PET-OMat-S+D3(BJ) (machine-learned potential) gives MgCd5Se4Te2 in P31m (remark: without LO-TO splitting) a maximum zone-center phonon frequency (no LO-TO splitting) of 269 cm-1.

DFT-PBEsol predicts that A15 Cr3Ge (-3% equibiaxial strain in (001), other strain components zero) (remark: without LO-TO splitting) has a maximum zone-center phonon frequency (no LO-TO splitting) of 380 cm-1.

DFT-PBEsol gives wurtzite magnesium telluride (remark: without LO-TO splitting) a maximum zone-center phonon frequency (no LO-TO splitting) of 260 cm-1.

PET-OMat-S (machine-learned potential) predicts that In4LaCa in Imm2, no. 44 (remark: without LO-TO splitting) has a maximum zone-center phonon frequency (no LO-TO splitting) of 152 cm-1.

r2SCAN+D3(BJ) gives InAlSe3 in C2/m (remark: without LO-TO splitting) a maximum zone-center phonon frequency (no LO-TO splitting) of 390 cm-1.

DFT-r2SCAN gives Ru4Sc2BCSi2 in Amm2, no. 38 (remark: without LO-TO splitting) a maximum zone-center phonon frequency (no LO-TO splitting) of 604 cm-1.

PET-OMat-S (machine-learned potential) predicts that RuCs2ClBr5 in I4mm, no. 107 (remark: without LO-TO splitting) has a maximum zone-center phonon frequency (no LO-TO splitting) of 282 cm-1.

PET-OMAD-S (machine-learned potential) gives MgCd3Hg2Se6 in P3m1 (remark: without LO-TO splitting) a maximum zone-center phonon frequency (no LO-TO splitting) of 283 cm-1.

DFT-r2SCAN gives SnZrTe4 in I-4, no. 82 (constrained to the TiSnTe4 lattice) (remark: without LO-TO splitting) a maximum zone-center phonon frequency (no LO-TO splitting) of 228 cm-1.

DFT-PBEsol gives MgZnO2 in P63mc (at 3 GPa) (remark: without LO-TO splitting) a maximum zone-center phonon frequency (no LO-TO splitting) of 647 cm-1.

DFT-PBEsol predicts that Zn3MgTeSe3 in Pm, no. 6 (constrained to the CdZn3TeSe3 lattice) (remark: without LO-TO splitting) has a maximum zone-center phonon frequency (no LO-TO splitting) of 294 cm-1.

DFT-PBEsol gives Pb2SrRb2Se4 in C2/m, no. 12 (remark: without LO-TO splitting) a maximum zone-center phonon frequency (no LO-TO splitting) of 177 cm-1.

rVV10 gives P in R-3m (at 2 GPa) (remark: without LO-TO splitting) a maximum zone-center phonon frequency (no LO-TO splitting) of 578 cm-1. Experiment gives P (orthorhombic A17 black phosphorus, Cmce) at ambient pressure a highest zone-centre phonon of 467 cm⁻¹ (Raman).

SevenNet-l3i5 (machine-learned potential) predicts that CoCu2 in P-3m1, no. 164 (remark: without LO-TO splitting) has a maximum zone-center phonon frequency (no LO-TO splitting) of 282 cm-1.

DFT-PBEsol predicts that Mg6SO3Se2 in P1, no. 1 (at a pressure of 3 GPa) (remark: without LO-TO splitting) has a maximum zone-center phonon frequency (no LO-TO splitting) of 608 cm-1.

DFT-PBEsol gives Al2Co3W in P4/mmm, no. 123 (+0.75% biaxial strain parallel to (001)) (remark: without LO-TO splitting) a maximum zone-center phonon frequency (no LO-TO splitting) of 391 cm-1.

DFT-HSE06 gives Co2KP2 in I4/mmm, no. 139 (remark: without LO-TO splitting) a maximum zone-center phonon frequency (no LO-TO splitting) of 416 cm-1.

HSE12 predicts that GaW2C in P63/mmc, no. 194 (remark: without LO-TO splitting) has a maximum zone-center phonon frequency (no LO-TO splitting) of 660 cm-1.

DFT-r2SCAN predicts that Au3Rb2KCs3Cl3 in Cm, no. 8 (remark: without LO-TO splitting) has a maximum zone-center phonon frequency (no LO-TO splitting) of 120 cm-1.

DFT-PBEsol predicts that ZnPbHg2SeTe3 in Pmm2 (on the lattice of ZnCdHg2SeTe3) (remark: without LO-TO splitting) has a maximum zone-center phonon frequency (no LO-TO splitting) of 202 cm-1.

PET-MAD-S 1.6+D3(BJ) (machine-learned potential) gives CdBaH2O2At2 in Cm, no. 8 (remark: without LO-TO splitting) a maximum zone-center phonon frequency (no LO-TO splitting) of 3697 cm-1.

DFT-r2SCAN predicts that HfPtPdAg in I-4m2 (remark: without LO-TO splitting) has a maximum zone-center phonon frequency (no LO-TO splitting) of 177 cm-1.

DFT-PBEsol gives ZrSiC2 in P3m1, no. 156 (at a pressure of 10 GPa) (remark: without LO-TO splitting) a maximum zone-center phonon frequency (no LO-TO splitting) of 813 cm-1.

DFT-HSE06 predicts that NiTa2Si2 in Immm, no. 71 (remark: without LO-TO splitting) has a maximum zone-center phonon frequency (no LO-TO splitting) of 505 cm-1.